First-principles data

CsAu [Pm-3m], +0.5% biaxial strain in the (001) plane by rSCAN -> energy difference ΔE with respect to the unstrained lattice 0.111 meV/atom, average of the two in-plane principal stresses (tension taken as positive) 0.115 GPa
In1 N4 Sc2 Y1 [R-3m] by PET-OMAD-S (machine-learned potential) (remark: without LO-TO splitting) -> highest phonon wavenumber at q = 0 (without LO–TO splitting) 627 1/cm
Tl3TaSe4 (thallium tantalum selenide) [I-43m] by r²SCAN -> average volume per atom 31.7 Å3/atom
L12 Pt3Sn, at 3 GPa by PET-OMAD-S (machine-learned potential) -> Voigt–Reuss–Hill shear modulus 65.16 GPa, Young's modulus (Voigt–Reuss–Hill average) 177.6 GPa, c11 283.5 GPa, c12 180.7 GPa, c44 76.36 GPa, Poisson's ratio (Voigt–Reuss–Hill average) 0.362
rock-salt lanthanum monoselenide by GGA-PBEsol -> electron-phonon interaction constant lambda 0.372, electron mean free path at 300 K 6.815 nm [experimental value: electron–phonon coupling constant 0.42 (by McMillan's formula, quoted in Table S2 with specific-heat data)]
BaHgO2 [R-3m] by HSE06@PBE -> calculated electronic band gap 3.93 eV
As3 B1 In2 [I-4m2] by PET-MAD-S 1.6 (machine-learned potential) -> average volume per atom 22.8 Å3/atom
B1 scandium monoantimonide by PET-OMAD-S (machine-learned potential) -> K0 68 GPa [experimental value: bulk modulus 58 GPa (powder, synchrotron X-ray diffraction under pressure)]
VWCS [R3m] by PET-MAD-S 1.6 (machine-learned potential) -> lowest optical phonon frequency at Γ (imaginary shown as negative) 174.7 1/cm
Br1 Na1 O3 [R3m] by GGA-PBE (remark: doubtful: it includes the strain energy of another functional's geometry) -> ΔHf -0.45 eV/atom [experimental value: Br1 Na1 O3 (P213): formation enthalpy -334.09 kJ/mol (298 K)]
GaAl2Sb2As [I-4m2] by PET-OMAD-S (machine-learned potential) (remark: without LO-TO splitting) -> highest phonon wavenumber at q = 0 (without LO–TO splitting) 341 1/cm
Ca3 Pb1 Te4 [Pm-3m] by GGA-PBEsol -> mass per unit volume 5.426 g/cm3, average nearest-neighbor distance 3.176 Å, a-axis length 6.353 Å, average distance from Ca to its 6 nearest neighbors 3.176 Å, average distance from Pb to its 6 nearest neighbors 3.176 Å
brucite-type H2CdO2, biaxially strained by -1% in the (0001) plane by PBEsol+D3 -> energy difference ΔE with respect to the unstrained lattice 0.928 meV/atom, average of the two in-plane principal stresses (tension taken as positive) -1.612 GPa
Ta1 W7 [Pm-3] by PET-OMAD-S (machine-learned potential) -> Voigt–Reuss–Hill shear modulus 121.6 GPa, Young's modulus (Voigt–Reuss–Hill average) 319.6 GPa, c11 521.4 GPa, c12 168.7 GPa, c44 94.50 GPa, Poisson's ratio (Voigt–Reuss–Hill average) 0.314
AlBN2 [P3m1] by PBE+D4 (remark: doubtful) -> electron effective mass 0.50 m_e
Al1 C2 Nb1 [P3m1] by GGA-PBEsol (remark: without LO-TO splitting) -> highest phonon wavenumber at q = 0 (without LO–TO splitting) 675 1/cm
rhombohedral aluminium carbide [R-3m], at 16 GPa by GGA-PBEsol -> average volume per atom 10.6 Å3/atom [experimental value: Al4C3 (R-3m) at ambient pressure: volume 11.42 Å³/atom (diffraction)]
akimotoite (magnesium metasilicate), at 3 GPa by PET-OMAD-S (machine-learned potential) -> Voigt–Reuss–Hill shear modulus 130.0 GPa, Young's modulus (Voigt–Reuss–Hill average) 323.5 GPa, c11 445.2 GPa, c12 151.8 GPa, c13 89.72 GPa, c33 365.3 GPa [experimental value: MgSiO3 (R-3) at ambient pressure: shear modulus 132 GPa (single crystal, Brillouin spectroscopy at room conditions), C12 153 GPa (single crystal, Brillouin spectroscopy at room conditions); MgSiO3 (ilmenite structure, R-3) at ambient pressure: C13 70 GPa (298 K); MgSiO3 (ilmenite, R-3) at ambient pressure: C11 472 GPa (single crystal), C33 382 GPa (single crystal); MgSiO3 (phase not stated) at ambient pressure: Young's modulus 90 GPa (ceramic)]
B1 P1 Se4 [I-4] by MACE-MPA-0 (machine-learned potential) (remark: without LO-TO splitting) -> highest phonon wavenumber at q = 0 (without LO–TO splitting) 466 1/cm
Cd1 Mg1 Te3 Zn1 [P3m1] by GGA-PBEsol (remark: doubtful) -> one-third of the trace of the high-frequency dielectric tensor 7.858, mean phonon thermal conductivity κph at a temperature of 300 K 4.648 W/(m K), lattice thermal conductivity perpendicular to the c axis at 300 K 5.022 W/(m K), lattice contribution to the c-axis thermal conductivity at 300 K 3.900 W/(m K), mean phonon thermal conductivity κph at 300 K, excluding phonon-isotope scattering 4.752 W/(m K), static refractive index n(0) averaged over directions 2.803
L12 ZrIr3 by GGA-PBEsol -> K0 298 GPa
rutile stannic oxide [P42/mnm], rutile-type starting structure by rSCAN (remark: doubtful: it includes the strain energy of another functional's geometry) -> ΔHf -1.97 eV/atom [experimental value: formation enthalpy -581 kJ/mol (tetragonal, 293 K)]
Ag2 Au1 Sb1 [P3m1] by GGA-PBEsol -> K0 101 GPa
Mg2 N2 Sr1 [P-3m1], biaxially strained by -0.8% in the (0001) plane by GGA-PBE (remark: doubtful: the cell isn't fully relaxed) -> average volume per atom 14.9 Å3/atom